{"formula": "C4Th3U", "sg": "#65", "xc": "GGA-PBEsol", "total magnetic moment per atom [Bohr magnetons per atom]": 0.00}
{"formula": "K2La2Ti3O10", "sg": "I4/mmm", "xc": "r²SCAN", "total magnetic moment per atom [Bohr magnetons per atom]": 0.00}
{"formula": "KNbN2", "sg": "P3121", "xc": "r²SCAN", "total magnetic moment per atom [Bohr magnetons per atom]": 0.00}
{"formula": "AuO8TaV2", "sg": "#12", "xc": "r²SCAN+U", "total magnetic moment per atom [Bohr magnetons per atom]": 0.00}
{"formula": "Ba2K2Na4O6Ra", "sg": "#164", "xc": "r²SCAN+rVV10", "total magnetic moment per atom [Bohr magnetons per atom]": 0.00}
{"formula": "Ga3Ge2Mn5", "sg": "#63", "xc": "r²SCAN", "remark": "the magnetic order is undecided", "total magnetic moment per atom [Bohr magnetons per atom]": 0.00}
{"formula": "B2Na4O5", "sg": "#15", "xc": "r²SCAN", "total magnetic moment per atom [Bohr magnetons per atom]": 0.00}
{"formula": "antiperovskite Fe3InN", "xc": "r²SCAN", "total magnetic moment per atom [Bohr magnetons per atom]": 1.26}
{"formula": "AlCaHfLaO6", "sg": "#4", "xc": "r²SCAN", "total magnetic moment per atom [Bohr magnetons per atom]": 0.00}
{"formula": "KTlBr4", "sg": "I4mm", "xc": "r²SCAN+rVV10", "total magnetic moment per atom [Bohr magnetons per atom]": 0.00}
{"formula": "Ta7MoSi16", "sg": "P222", "xc": "r²SCAN", "total magnetic moment per atom [Bohr magnetons per atom]": 0.00}
{"formula": "MnTiO4", "sg": "P21/c", "xc": "r²SCAN+U", "total magnetic moment per atom [Bohr magnetons per atom]": 0.00}
{"formula": "rock-salt SnTe", "sg": "Fm-3m", "xc": "HSEsol", "total magnetic moment per atom [Bohr magnetons per atom]": 0.00}
{"formula": "N6SnSr7", "sg": "#60", "xc": "r²SCAN", "total magnetic moment per atom [Bohr magnetons per atom]": 0.00}
{"formula": "B4Nb3", "sg": "#71", "xc": "r²SCAN", "total magnetic moment per atom [Bohr magnetons per atom]": 0.00}
{"formula": "CuMg6Ni11O18", "sg": "P1", "xc": "r²SCAN+U", "total magnetic moment per atom [Bohr magnetons per atom]": 0.00}
{"formula": "BaSe2Zn", "sg": "#62", "xc": "r²SCAN", "total magnetic moment per atom [Bohr magnetons per atom]": 0.00}
{"formula": "FLi7O3", "sg": "#164", "xc": "r²SCAN", "total magnetic moment per atom [Bohr magnetons per atom]": 0.00}
{"formula": "Fe7O16Si4Zn", "sg": "#7", "xc": "r²SCAN+U", "total magnetic moment per atom [Bohr magnetons per atom]": 0.00}
{"formula": "Na18AuV5Cl36", "sg": "P2/m", "xc": "HSE", "remark": "the magnetic order is undecided", "total magnetic moment per atom [Bohr magnetons per atom]": 0.17}
{"formula": "MgPt4Ga", "sg": "I4/mmm", "xc": "r²SCAN", "remark": "the magnetic order is undecided", "total magnetic moment per atom [Bohr magnetons per atom]": 0.07}
{"formula": "Al2Te4V", "sg": "#166", "xc": "r²SCAN+rVV10", "total magnetic moment per atom [Bohr magnetons per atom]": 0.00}
{"formula": "KZn7Pd7TaF48", "sg": "P1", "xc": "r²SCAN0", "total magnetic moment per atom [Bohr magnetons per atom]": 0.00}
{"formula": "hexagonal GaMnPt", "xc": "r²SCAN", "total magnetic moment per atom [Bohr magnetons per atom]": 1.36, "experiment": "saturation moment per atom 1.05 μB (Ni2In type, powder, magnetometry)"}
{"formula": "CrCuO4", "sg": "#63", "xc": "r²SCAN", "total magnetic moment per atom [Bohr magnetons per atom]": 0.00}
{"formula": "AlIr3Ru2Si3Zn", "sg": "#12", "xc": "r²SCAN", "total magnetic moment per atom [Bohr magnetons per atom]": 0.00}
{"formula": "B8Hf5Sn2", "sg": "#187", "xc": "r²SCAN", "total magnetic moment per atom [Bohr magnetons per atom]": 0.00}
{"formula": "orthorhombic antiperovskite OSiSr3", "xc": "r²SCAN+rVV10", "total magnetic moment per atom [Bohr magnetons per atom]": 0.00}
{"formula": "O6WY2", "sg": "#15", "xc": "r²SCAN", "total magnetic moment per atom [Bohr magnetons per atom]": 0.00}
{"formula": "CsFPb26Se26", "sg": "#225", "xc": "r²SCAN", "total magnetic moment per atom [Bohr magnetons per atom]": 0.00}
{"formula": "O6Pt2Ti", "sg": "#136", "xc": "r²SCAN+U", "total magnetic moment per atom [Bohr magnetons per atom]": 0.00}
{"formula": "Lu2SeS2", "sg": "R-3m", "xc": "rev-vdW-DF2", "total magnetic moment per atom [Bohr magnetons per atom]": 0.00}